At the PBEsol level, Y11Ga20TiO48 (F222, orthorhombic) shows a volume of 11.4 Å³/atom.

According to r2SCAN+U, Cu3TiTa3O11 (R-3c, rhombohedral) has an energy of formation of -2.54 eV/atom.

According to HSE06, zinc tin diphosphide (P-4m2, tetragonal) has a calculated least direct gap of 1.35 eV and a calculated band gap with spin-orbit coupling of 1.27 eV. Experiment gives ZnSnP2 (I-42d) a band gap of 1.66 eV. Experiment gives ZnSnP2 (chalcopyrite, I-42d) a band gap of 1.66 eV (at Γ).

According to r2SCAN, TaFe2Co3Sb3 (Imm2) has a volume of 16.7 Å³/atom.

At the r2SCAN level, La2SnO2 (I4/mmm) shows a shear modulus of 32 GPa and a Young's modulus of 81 GPa.

According to HSE06, celestine (strontium sulphate) (remark: without LO-TO splitting) has a top optical phonon of 1271 cm-1. In experiments on it, the highest zone-centre phonon is 1190 cm⁻¹ (295 K, Raman spectroscopy).

At the r2SCAN+rVV10 level, the (111) surface of TiGeSe3 (Fddd) shows an ionization energy of 5.51 eV.

According to r2SCAN, the (001) surface of Fe14CoAl (Cmmm) (remark: on the Fe side of (001), next to Fe) has a barrier to splitting adsorbed NH3 in r2SCAN of 0.73 eV, a barrier to splitting gaseous NH3 in r2SCAN of 0.10 eV, an energy of NH3's fragments side by side in r2SCAN of -1.36 eV and a transition-state energy for splitting NH3 in r2SCAN of 0.1 eV.

At the r2SCAN+rVV10 level, the (010) surface of SrY2Al2Ge2Te3 (Cm) shows a surface energy of 0.83 J/m2.

At the r2SCAN level, Ti2BC (Cmcm) shows an energy of formation of -0.95 eV/atom.

According to r2SCAN+rVV10, RhTa2F12·2H2O (P-1, triclinic) has a largest atomic moment of 0.72 μB, a magnetisation of 0.00 T and a lead of parallel spins over the best other order of -1 meV per magnetic atom.

At the r2SCAN+rVV10 level, Ba2SnSe3F2 (Pnma, orthorhombic) shows a shear modulus of 23 GPa and a Young's modulus of 59 GPa.

According to HSE06, ThB4O8 (C2/m) has a volume of 9.1 Å³/atom.

According to r2SCAN+rVV10, Tl3In(PO4)4 (P2/m, monoclinic) has a volume of 12.7 Å³/atom.

At the r2SCAN level, LuNiSi2 (Cmcm, orthorhombic) shows a volume of 15.4 Å³/atom.

At the r2SCAN level, Ba8Ac2In5SbO20 (Pmmm, orthorhombic) shows a density of 6.95 g/cm³, an energy above competing phases of 35 meV/atom and a cohesive energy of 5.15 eV/atom.

At the PBE0 level, ZrO2 (P42/nmc) shows a calculated least direct gap of 6.59 eV, a density of 6.11 g/cm³ and an energy above competing phases of 32 meV/atom. Measurements on ZrO2 (P42/nmc) find a density of 6.1 g/cm³ (tetragonal, high-temperature form). Measurements on ZrO2 (tetragonal, P42/nmc) find a smallest direct gap of 5.87 eV (film, nanostructure, 5 nm layers in Al2O3 nanolaminate, Al2O3 absorption subtracted, optical transmission and reflection).

At the r2SCAN level, Cu8Al (P-31m, trigonal) shows a shear modulus of 50 GPa and a Young's modulus of 136 GPa.

At the r2SCAN level, a (211)-oriented surface of HfZr2N4 (I-42d, tetragonal) (remark: may be polar) shows a surface energy of 2.13 J/m2.

According to r2SCAN, L12 Pt3In (Pm-3m, cubic) has an energy of formation of -0.43 eV/atom.

At the r2SCANh level, Ga23Sn6IrO48 (P1) shows a density of 6.07 g/cm³ and an energy above competing phases of 38 meV/atom.

According to LDA, Hf3Ir4Si4 (Immm, orthorhombic) has a shear modulus of 112 GPa and a Young's modulus of 290 GPa.

According to r2SCAN, beryllia (Pm-3n, cubic) has a calculated band gap of 5.80 eV. As measured, BeO (wurtzite, P63mc) has a band gap of 10.6 eV.

According to HSE06, Ti3O3N2 (Amm2, orthorhombic) has a net moment of 0.00 μB/atom.

At the r2SCAN+rVV10 level, HgCdTe2 (R3m, rhombohedral) shows a net moment of 0.00 μB/atom.

At the HSE06 level, PbSc11Ga4O24 (P1) shows a net moment of 0.00 μB/atom.

According to r2SCAN+rVV10, NiAg2Sn3 (P6_3/mmc, hexagonal) has a shear modulus of 31 GPa and a Young's modulus of 84 GPa.

At the r2SCAN level, LaTiS3 (Pnma, orthorhombic) shows a net moment of 0.00 μB/atom.

At the r2SCAN+U level, molybdic oxide (P-42_1c, tetragonal) shows a volume of 13.3 Å³/atom. When MoO3 (Pnma) is measured, the volume is 12.69 Å³/atom (diffraction).

According to HSE06, Mg4N2Te (Fd-3m, cubic) has a calculated band gap of 3.22 eV.

At the G0W0@r2SCAN (with r2SCAN's spin-orbit coupling added) level, Ba4PtSe3 (Pm-3m) shows a calculated least direct gap by G0W0 with spin-orbit coupling of 3.01 eV and a calculated excess of the least direct gap over the band gap by G0W0 with spin-orbit coupling of 0.07 eV.

At the r2SCAN level, Hf3Zr2Nb3N8 (Cmme) shows a shear modulus of 151 GPa and a Young's modulus of 385 GPa.